Computed values

PET-OMAD-S (machine-learned potential) predicts that CuPt-ordered In0.5Al0.5P (remark: without LO-TO splitting) has an ω_max(Γ) of 412 cm⁻¹.

DFT (r2SCAN) predicts that rock salt CaS has a volume of 23.2 Å³ per atom. Measurements on it find a volume of 23.03 Å³/atom (diffraction).

DFT-PBEsol gives BeZnSeTe in R3m (-3% biaxial strain in the (0001) plane) a strain perpendicular to the (0001) plane of 1.683 %.

DFT-PBEsol predicts that InAl2P2N in I-4m2 has a polycrystalline shear wave velocity of 3.387 km s⁻¹ and an elastic-constant Debye temperature T_D of 432.9 K.

MACE-MPA-0 (machine-learned potential) gives ordered Sc0.5Al0.5N in P4/nmm a volume of 10.3 Å³ per atom.

DFT-PBE predicts that osbornite (TiN) (+3.6% uniaxial strain along [001], other dimensions held) has a product of resistivity and electron mean free path in the ab plane of 6.056 10⁻¹⁶ Ω m², a bulk resistivity × MFP, c direction of 6.321 10⁻¹⁶ Ω m², an energy relative to the unstrained structure of 19.89 meV atom⁻¹ and a tension-positive uniaxial stress of 16.99 GPa.

DFT (r2SCAN) predicts that barium titanium fluoride (BaTiF6) in R-3m (on the lattice of BaGeF6) has a ⟨d_NN⟩ of 1.979 Å and an average of the 6 shortest interatomic distances from the Ti site of 1.871 Å.

PET-OMAD-S (machine-learned potential) predicts that C40 CrSi2 has a volume of 11.6 Å³ per atom. Experiment gives it a volume of 12.02 Å³/atom (diffraction).

DFT (r2SCAN) predicts that zinc-blende ZnSe in F-43m has a harmonic average of the effective mass of holes over crystal directions of 0.278 m_0. As measured, it has a hole mass of 0.6 m_e (density-of-states).

DFT-PBEsol gives ordered Sn0.5Si0.5O2 in I-4 (-3.6% uniaxial strain along [001], other dimensions held) (remark: doubtful) a harmonic average of the effective mass of holes over crystal directions of 3.950 m_0.

DFT-PBEsol predicts that ordered Sc0.75Al0.25N in P-6m2 (remark: without LO-TO splitting) has an ω_max(Γ) of 740 cm⁻¹.

LDA (VWN) gives intermetallic NiCuSn2 in P-3m1 (on the lattice of AuCuSn2) an electronic DOS in a window of about ±0.2 eV centered on the Fermi energy of 0.527 states/eV per atom and an average v_F of 6.993 10⁵ m/s.

DFT-PBEsol gives hcp Cd (remark: doubtful: the k-mesh, or the interpolation on it, may be too coarse) an electronic DOS in a window of about ±0.2 eV centered on the Fermi energy of 0.282 states/eV per atom, an average v_F of 11.83 10⁵ m/s, a Hill shear modulus of 9.95 GPa, a VRH-averaged elastic modulus E of 28.27 GPa, a stiffness matrix element C11 of 82.93 GPa and a stiffness matrix element C12 of 54.36 GPa. When it is measured, the shear modulus is 25.1 GPa, the Young's modulus is 63 GPa, the C11 is 121 GPa (hexagonal, single crystal, 293 K, ultrasonic) and the C12 is 39.7 GPa (single crystal, 298 K, adiabatic).

PW91 gives intermetallic CaCu5 in P6/mmm an electronic DOS in a window of about ±0.2 eV centered on the Fermi energy of 0.427 states/eV per atom.

DFT-PBE predicts that Na2HI in P4/mmm has a volume of 28.2 Å³ per atom.

DFT (r2SCAN) predicts that Pt in Fm-3m has an electron-phonon coupling constant λ of 0.696 and an electron mean free path at room temperature of 5.069 nm. Measurements on it find an electron–phonon coupling constant of 0.6 (empirical, from tunnelling, Tc and specific heat).

DFT-PBEsol predicts that Nb2RuCu in I4/mmm has an electronic DOS in a window of about ±0.2 eV centered on the Fermi energy of 0.766 states/eV per atom, an average v_F of 4.533 10⁵ m/s, a Hill shear modulus of 47.23 GPa, a VRH-averaged elastic modulus E of 132.1 GPa, a stiffness matrix element C11 of 232.8 GPa and a stiffness matrix element C12 of 224.0 GPa.

DFT-PBEsol predicts that YGa2 in P6/mmm (-2.25% biaxial strain in the (11-20) plane, other dimensions held) has a lowest q = 0 optical phonon frequency ν_opt (minus sign if imaginary) of 42.03 cm⁻¹.

PBE0 predicts that ScInN2 in P4/mmm (+3.6% shear strain between [001] and [110]) has a theoretical bandgap of 2.37 eV.

DFT-PBEsol gives calcite-type MgCO3 (+1.6% biaxial strain in the (10-10) plane) an energy relative to the unstrained structure of 2.723 meV atom⁻¹ and a mean in-plane stress σ_∥ (positive = tensile) of 3.277 GPa.

PET-MAD-S 1.6 (machine-learned potential) predicts that marcasite-type RuAs2 in Pnnm (-1% biaxial strain in the (001) plane) has an energy relative to the unstrained structure of 4.273 meV atom⁻¹ and a mean in-plane stress σ_∥ (positive = tensile) of -4.148 GPa.

MACE-MPA-0 (machine-learned potential) gives NbSiC2 in P-4m2 a formation energy per atom of 0.14 eV/atom.

DFT-PBE predicts that rhombohedral Bi in R-3m (at 2 GPa) (remark: doubtful) has an electronic DOS in a window of about ±0.2 eV centered on the Fermi energy of 0.063 states/eV per atom.

DFT-PBEsol predicts that WSiC2 in P-4m2 has a formation energy per atom of 0.30 eV/atom.